compound & symmetry & system & theory & calculated band gap [eV] & experiment \\
\hline
Co2PtNi2 & C2/m & - & DFT (PBEsol) & 0.0 & - \\
Ag₃Te₂ & P4mm & - & HSEsol+SOC & 0.0 & - \\
TaPtAl & F-43m & - & DD-r2SCANH & 1.0 & - \\
AgAlSe2 & P-4m2 & - & r2SCAN+SOC & 1.2 & AgAlSe2 (I-42d): band gap = 2.55 eV \\
Mg₂CdZnSe₄ & R3m & - & HSE06 hybrid DFT & 1.1 & - \\
TiPtGa & P63/mmc & - & BEEF-vdW & 0.0 & - \\
TaMo6 & R-3m & +1% biaxial strain in the (0001) plane & r2SCAN+SOC & 0.0 & - \\
YTa₂Rh₃ & P4/mmm & - & HSEsol & 0.0 & - \\
BSi₂P & I4̄2d & +2.4% [100] uniaxial strain, lateral dimensions fixed & GLLB-SC & 0.7 & - \\
Sr₂AuO₂Br & R3̄m & - & WC & 2.7 & - \\
BiAlF6 & R-3 & at 4 GPa & DFT (PBEsol) & 5.4 & - \\
GeS₂ & P6₃/mmc & - & DFT-LDA & 0.0 & GeS2 (amorphous): optical gap = 3.07 eV (298 K, Tauc gap) \\